Calculated properties

Task: estimate the PBEsol+D3 result for TlGaPAs (Pmm2).
Answer: atomic volume 24.4 Å³ per atom

Task: estimate the PET-MAD-S 1.6 (machine-learned potential) result for zinc-blende ZnS (+1% uniaxial strain along [111]) (remark: without LO-TO splitting).
Answer: maximum zone-center phonon frequency (no LO-TO splitting) 275 cm^-1
Experimentally, unstrained ZnS (F-43m) has a highest zone-centre phonon of 278 cm⁻¹ (at 16 K, by Raman scattering).

Q: What does LDA give for SrCd2Sb2 (P-3m1)?
A: The atomic volume is 28.2 Å³ per atom.
When it is measured, the volume is 30.04 Å³/atom (diffraction).

Q: What does HSE06@PBE give for NaMgAs (P4/nmm) (+1.5% uniaxial strain along [001])?
A: The calculated smallest valence-to-conduction band gap at the same k-point is 1.577 eV.